Compound & Symmetry & System & Method & Remark & Result & expt. \\
\hline
MnFePt$_2$Ni$_4$ & #25 & -0.8% biaxial strain in the (001) plane & DFT (PBEsol) & - & longest Ni–neighbour distance in the first coordination sphere 2.668 angstrom; perpendicular strain ε$_⊥$ along the (001) normal 0.932 % & - \\
LuVN$_2$ & #194 & - & DFT (PBEsol) & - & formation energy -1.50 eV atom⁻¹ & - \\
PbSiO$_3$ & #221 & - & WC & - & hole effective mass (harmonic mean over directions) 0.466 m_e & - \\
Cu$_2$NiSn & #123 & -4.5% uniaxial strain along [110] & DFT (r2SCAN) & without LO-TO splitting & highest optical phonon frequency at Γ 270 1/cm & - \\
CSe$_2$ & #136 & at 1 GPa & DFT (r2SCAN) & - & calculated lowest direct bandgap 2.268 eV & - \\
Mo$_2$W$_2$S$_7$Te & #156 & +1.6% uniaxial strain along [11-20] & GFN1-xTB (tight binding) & - & hole effective mass (harmonic mean over directions) 0.871 m_e & - \\
BaZrP2 & P4/nmm & - & hybrid DFT (HSE06) & - & calculated bandgap 0.00 eV & - \\
KBaBi & #216 & - & SOGGA & - & formation energy -0.64 eV atom⁻¹ & - \\
AlTe & #225 & - & hybrid DFT (HSE06) & - & calculated bandgap 0.00 eV & - \\
LiNbO3-type MgTiO3 & R3c & +1.5% uniaxial strain along [1-100] & SevenNet-0 (machine-learned potential) & - & volume per atom 10.6 Å^3/atom & unstrained MgTiO3 (R-3): volume 10.25 Å³/atom (diffraction) \\
InGaTe$_2$ & #156 & - & DFT (r2SCAN) & - & average electron effective mass 0.11 m_e & - \\
Ni$_8$AgSn$_3$ & #187 & - & PET-OMat-S (machine-learned potential) & - & polycrystalline shear modulus in the Voigt-Reuss-Hill approximation 32.03 GPa; isotropic Young's modulus in the Voigt–Reuss–Hill (VRH) scheme 89.70 GPa; second-order elastic constant C$_{11}$ 223.3 GPa; second-order elastic constant C$_{12}$ 170.5 GPa; second-order elastic constant C$_{13}$ 69.30 GPa; second-order elastic constant C$_{33}$ 286.6 GPa & - \\
InGa$_6$P$_5$As$_2$ & #160 & - & DFT (PBEsol) & - & formation energy -0.32 eV atom⁻¹ & - \\
KLaTi$_2$O$_6$ & #225 & - & MACE-MPA-0 (machine-learned potential) & - & formation energy -3.15 eV atom⁻¹ & - \\
GaAl$_6$NAs$_6$ & #8 & -2.4% uniaxial strain along [100] & DFT (r2SCAN) & - & strain energy per atom 3.043 meV/atom; σ (uniaxial, tension positive) -1.908 GPa & - \\
Ba$_2$Au$_4$Zn$_3$Ga & #115 & - & MACE-MPA-0 (machine-learned potential) & - & K$_0$ 51 GPa & - \\
ZnAl2GeN4 & Pm & on the lattice of ZnAl2SnN4 & DFT (r2SCAN) & - & nearest-neighbor distance averaged over all atoms 1.914 angstrom; average Ge-site bond length (4 nearest neighbors) 1.928 angstrom & - \\
LaYAl2 & P4/mmm & - & MS0 & - & volume per atom 25.0 Å^3/atom & - \\
PdSnBiSb & #6 & - & MACE-MPA-0 (machine-learned potential) & doubtful: it relaxed to a cell whose proportions differ from the given one's by over 8%; without LO-TO splitting & highest optical phonon frequency at Γ 185 1/cm & - \\
NbFe$_2$Co$_8$ & #12 & +5.4% shear strain between [010] and [100] & PET-OMat-S (machine-learned potential) & - & strain energy per atom 11.88 meV/atom; stress in shear 6.075 GPa & - \\
Ti$_2$MnPd$_2$CoAl$_2$ & #115 & - & DFT (PBEsol) & - & N(E) within ~0.2 eV of E$_F$ 0.615 states/eV per atom; spin polarization around the Fermi energy -9.00 % & - \\
Mg$_2$NbN$_3$ & #15 & - & AM05 & - & calculated bandgap 1.20 eV & - \\
AgSbS2 & I41/amd & - & DFT-LDA & - & structural energy difference relative to the C2/c form 29.28 meV/atom & - \\
AuGaTe$_2$ & #122 & - & DFT (r2SCAN) & - & volume per atom 30.0 Å^3/atom & - \\